Li4NpO5 (I4/m) was studied in TASK, where its maximum local spin moment equals 1.382 μ_B.
Within r²SCAN, Na12P4SbSe15 (R3m) is found to have a maximum local spin moment of 0.279 μ_B.
Within r²SCAN, BaLaNiRuO6 (I-4) is found to have a maximum local spin moment of 1.780 μ_B.
Within GGA-PBEsol, a (001) slab of NpB12 (neptunium dodecaboride) (Fm-3m) (11.1 Å film) (remark: doubtful) is found to have a maximum local spin moment of 2.849 μ_B.
Within GGA-PBEsol, AgCuF6(11-20) surface (R-3) (13.1 Å film) (remark: doubtful) is found to have a maximum local spin moment of 0.362 μ_B.
Within HSEsol, M-type gadolinium orthotantalate(110) surface (C2/c) (9.6 Å film) is found to have a maximum local spin moment of 6.936 μ_B.
A nanosheet of VPt2SSe5 (Cm) (2 layers) was studied in rVV10, where its maximum local spin moment equals 1.099 μ_B.
Experiment gives Ba2LaRuO6 (P-1) an ordered moment of 1.96 μB (powder, for Ru, neutron diffraction). Within revTPSS, Ba2LaRuO6 (R-3) (remark: not the ground state) is found to have a maximum local spin moment of 2.020 μ_B.